Calculations on LiY₂AuO₂Te₂ in P4̄m2, tetragonal (+2.4% uniaxial strain along [100]) with evGW0@r²SCAN yield a calculated minimum direct band gap of 2.176 eV.

Calculations on Mg₂Hg₄Se₅S in Cm, monoclinic (+1.5% biaxial strain in the (100) plane) with HSE yield a calculated minimum direct band gap of 1.039 eV, an energy relative to the unstrained structure of 2.876 meV/atom and a ⟨σ∥⟩ (tension positive) of 1.104 GPa.

Calculations on ordered In₀.₂Al₀.₈P in I4̄, tetragonal with r²SCAN+D3(BJ) yield a calculated minimum direct band gap of 2.439 eV.

Calculations on HfTi₂GeC₄ in P3m1, trigonal with HSE yield a calculated minimum direct band gap of 1.640 eV and an orientationally averaged effective hole mass (harmonic average) of 1.662 m₀.

Calculations on Mg₂ZnO₃ in P3m1, trigonal (at 3 GPa) with N12-SX yield a calculated minimum direct band gap of 3.965 eV.

With DFT-LDA, we obtain for Y₃CuSnS₇ in P6₃, hexagonal a calculated minimum direct band gap of 1.446 eV.

With DD-RSH-CAM, we obtain for Ba2BiSbO6 in R-3 a calculated minimum direct band gap of 4.943 eV.

Calculations on lanthanum indium oxide in P6₃/mmc, hexagonal (at 16 GPa) with HSE yield a calculated minimum direct band gap of 4.514 eV.

Calculations on K₂TlVSe₄ in I4̄2m, tetragonal with DD-PBE0 yield a calculated minimum direct band gap of 2.463 eV.

With GLLB-SC, we obtain for Zn₃S₂Te in I4̄m2, tetragonal (-1.5% uniaxial strain along [001]) a calculated minimum direct band gap of 2.184 eV.

With GGA-PBEsol, we obtain for PbZnSeTe in Cc, monoclinic (on the lattice of CdZnSeTe) a calculated minimum direct band gap of 0.924 eV.

Calculations on Rb₂BaMgSb₂ in P4̄m2, tetragonal with r²SCANh yield a calculated minimum direct band gap of 1.574 eV.

Calculations on KCuI₂ in I4̄2d, tetragonal with HSE12+SOC yield a calculated minimum direct band gap of 3.130 eV and an orientationally averaged effective hole mass (harmonic average) of 0.831 m₀.

In the lab, AlN (F-43m) shows a smallest direct gap of 5.93 eV (film, spectroscopic ellipsometry). Calculations on AlN in R3m with PBEsol+D3(BJ) yield a calculated minimum direct band gap of 4.108 eV.

With WC, we obtain for Ag₂SbGaO₄ in P3̄m1, trigonal (remark: doubtful: the gap is so narrow that the bands may be crossed or inverted) a calculated minimum direct band gap of 1.051 eV.

Calculations on SrGa₂Se₂Te₂ in Cccm, orthorhombic with HSE yield a calculated minimum direct band gap of 1.956 eV.